{"compound": "Mo3Al2Nb3", "space_group": "Immm", "method": "DFT (PBEsol)", "volume [Å³ per atom]": 16}
{"compound": "Ti2Ta2Se7Te", "space_group": "Pm", "method": "r2SCAN+D3(BJ)", "volume [Å³ per atom]": 23}
{"compound": "GeP", "space_group": "P-3m1", "method": "r2SCAN+D3(BJ)", "remark": "doubtful: it relaxed to a cell whose proportions differ from the given one's by over 8%", "volume [Å³ per atom]": 22, "experimental value": "GeP (C2/m): volume 20.75 Å³/atom (90 K, diffraction)"}
{"compound": "ReRa2NaO6", "space_group": "Fm-3m", "method": "revTPSS", "volume [Å³ per atom]": 15}
{"compound": "In2NaAgTe4", "space_group": "I-4", "method": "DFT (PBEsol)", "volume [Å³ per atom]": 35}
{"compound": "Sr5CaCd4", "space_group": "P4/mmm", "system": "+2% biaxial strain in the (001) plane", "method": "DFT (PBEsol)", "volume [Å³ per atom]": 35}
{"compound": "MoWNbS6", "space_group": "P3m1", "method": "rVV10", "volume [Å³ per atom]": 19}
{"compound": "NbTa2ZrHfC5", "space_group": "Imm2", "method": "DFT (PBEsol)", "volume [Å³ per atom]": 12}